Simulation summary

r2SCAN meta-GGA run on AgLaOTe (space group P4/nmm) finished: bulk modulus K = 67 GPa
r2SCAN meta-GGA run on gadolinium beryllium aluminum oxide GdBeAlO4 (space group Pnma) finished: heat of formation = -3.3 eV per atom
r2SCAN meta-GGA run on W2Fe3Si (space group P63/mmc) finished: G-modulus = 136 GPa, elastic modulus = 343 GPa
r2SCAN meta-GGA run on Y-Ni-Rh-Bi compound Y2NiRhBi2 (space group P-4m2) finished: volume = 23 Å³/atom
r2SCAN+rVV10 run on cesium silver iodide Cs2AgI3 (space group Pnma) finished: electron density-of-states effective mass = 0.37 m0, hole density-of-states effective mass = 2.37 m0, minimum CB to CB+1 separation ΔE_min around the CBM = 0.36 eV, lightest principal electron mass = 0.27 m0, m*_e along the heaviest axis = 0.46 m0, absolute CBM offset between spin channels = 0.00 eV
r2SCAN meta-GGA run on Cu2Cd5InS8 (space group P-42m) (remark: the magnetic order is undecided) finished: largest local moment = 0.19 Bohr magnetons, volume magnetization μ_0M = 0.00 T, abs((N_↑ − N_↓)/(N_↑ + N_↓)) at E_F = 0.00 %, FM stabilisation energy against the most favourable competing order = -1 meV per magnetic atom
r2SCAN meta-GGA run on Nb-Ga-Al compound NbGa2Al (space group I-4m2) finished: net magnetization = 0.0 μB/atom
HSE06 hybrid DFT run on FO7SbZn5 (space group Pmn2_1) finished: heat of formation = -1.6 eV per atom
r2SCAN meta-GGA run on tungsten rhenium gallium silicide WRe5Ga6Si6 (space group Cmm2) finished: ρ_calc = 11.45 g/cm3, energy relative to competing phases = 31 meV/atom, cohesive energy E_c = 5.31 eV per atom, Fermi-level density of states = 0.34 per eV per atom
an optimally tuned hybrid with spin-orbit coupling run on sodium cadmium phosphide NaCdP (space group Pnma) finished: calculated energy band gap = 0.8 eV
r2SCAN meta-GGA run on nickel gallium silicide Ni7Ga4Si3 (space group R3) finished: net magnetization = 0.0 μB/atom
r2SCAN+rVV10 run on actinium scandium sulfide AcScS3 (space group Pnma), (121) face finished: surface energy = 0.9 J/m^2
a fit to the RPA's screening (on r2SCAN's bands) run on Ge4InN7Sr (space group P6_3mc) finished: screening parameter = 1.39 Å⁻¹
r2SCAN meta-GGA run on scandium aluminate (space group P6_3/mmc) finished: bulk modulus K = 213 GPa; vs experimental value: ScAlO3 (orthorhombic perovskite, Pnma): bulk modulus = 232 GPa (298 K)
DD-r2SCANH with spin-orbit coupling run on molybdenum sulfide selenide (space group P3m1) finished: calculated energy band gap = 1.2 eV; vs experimental value: MoSeS (Janus 1H monolayer, P3m1): optical gap = 1.75 eV (monolayer, 77 K, photoluminescence)
r2SCAN+U run on yttrium iron molybdenum oxide Y17FeMo6O36 (space group P1) finished: volume = 14 Å³/atom
DD-r2SCANH with spin-orbit coupling run on magnesium cadmium telluride MgCd3Te4 (space group P-43m) finished: difference between the lowest direct and fundamental band gaps (E_dir − E_g) in DD-r2SCANH = 0.00 eV
r2SCAN+rVV10 run on CdI2-type rhodium ditelluride finished: heat of formation = -0.4 eV per atom
r2SCAN meta-GGA run on potassium iridium germanide KIr2Ge2 (space group I4/mmm), (001) face finished: work function φ = 1.7 eV
a learned potential, on slabs that it relaxed and DFT didn't run on Bi3Ga5O12 (space group Ia-3d) finished: area-weighted surface energy of the Wulff shape (MLIP-relaxed slabs, no DFT relaxation) = 1.23 J/m^2, surface area share of the dominant form in the equilibrium morphology (slabs relaxed by ML potential, not DFT) = 47 %, Wulff shape flatness (MLIP-relaxed slabs, no DFT relaxation) = 1, elongation of the equilibrium crystal shape from slabs relaxed with a machine-learned potential rather than DFT = 1, equilibrium morphology sphericity (slabs optimised by ML potential, not by DFT) = 0.96
r2SCAN meta-GGA run on lead metasilicate (space group P2/c), (010) face finished: VBM depth below vacuum = 6.3 eV
r2SCAN meta-GGA run on Hf3C2 (space group Fddd) finished: volume = 15 Å³/atom
DFT (PBEsol) run on H4S2Ti5 (space group I4/mmm) finished: heat of formation = -0.8 eV per atom
r2SCAN meta-GGA run on chromium titanium sulfide Cr3TiS6 (space group P-31c) finished: bulk modulus K = 75 GPa